In₂CuCl₃ [P3̄m1], lattice fixed to that of Li₂CuCl₃ by DFT (PBEsol) -> density of states within about 0.2 eV of the Fermi level 0.155 states/eV per atom
AuCu3-type lanthanum tristannide by DFT (PBEsol) -> density 7.766 g/cm³, mean distance to the nearest neighbour 3.345 Å, lattice constant a 4.730 Å, mean distance from the La site to its 12 nearest neighbours 3.345 Å [experiment: a = 4.782 Å (ordered Cu3Au type)]
AuPAsI [Pmm2] by DFT (PBEsol) -> lowest optical phonon at the zone centre (negative if imaginary) 24.73 cm⁻¹
LaPb₂TaO₆ [R3], 59% unlike-species pairs, R3 ordering by DFT (PBE) -> electron effective mass 1.34 m_e
Ge₆SSe₂Te₃ [C2/m], at 6 GPa by DFT (PBE) -> lattice constant a 6.907 Å, lattice constant b 11.96 Å, lattice constant c 6.863 Å, density 6.272 g/cm³, mean distance to the nearest neighbour 2.750 Å, shortest distance from Se to its first shell of neighbours 2.756 Å
MnFe₂Pt₃Ni₆ [Pmm2], +3% [001]/[100] shear strain by DFT (PBEsol) -> magnetic moment 1.21 μB/atom
MoRhIr2 [P3m1] by DFT (PBEsol) -> density of states within about 0.2 eV of the Fermi level 0.903 states/eV per atom, mean Fermi velocity 4.454 10⁵ m/s, Drude plasma energy (mean over directions) 6.466 eV, Drude plasma energy (in the basal plane) 7.150 eV, Drude plasma energy (along c) 4.814 eV, resistivity times mean free path, ρλ (mean over directions) 6.605 10⁻¹⁶ Ω m²
ordered Rb₀.₅Li₀.₅Te [P6₃/mmc] by DFT (r2SCAN) -> calculated smallest direct gap 0.264 eV
LiZnVS₄ [I4̄], at 0.5 GPa by DFT (PBE) -> elastic constant C33 48.29 GPa, elastic constant C44 13.72 GPa, Poisson's ratio (Hill average) 0.299, longitudinal speed of sound in a polycrystal 3.911 km/s, transverse speed of sound in a polycrystal 2.093 km/s, elastic Debye temperature 246.2 K
PbBi₂SnO₆ [R3], (101̄0) biaxial strain, ε = -1% by MACE-MPA-0 (machine-learned potential) -> volume 16.4 Å³/atom
Ti₃NbCo₈ [R3m], (112̄0) biaxial strain, ε = -3% by DFT (PBEsol) -> lattice constant a 4.580 Å, lattice constant c 22.13 Å, density 8.550 g/cm³, mean distance to the nearest neighbour 2.390 Å, shortest distance from Nb to its first shell of neighbours 2.656 Å, longest distance from Nb to its first shell of neighbours 2.880 Å
SiO2 [Fd-3m], at 3 GPa by Tersoff (force field) -> volume 17.8 Å³/atom [experiment: SiO2 (Fd-3m) at ambient pressure: volume 15.04 Å³/atom (diffraction)]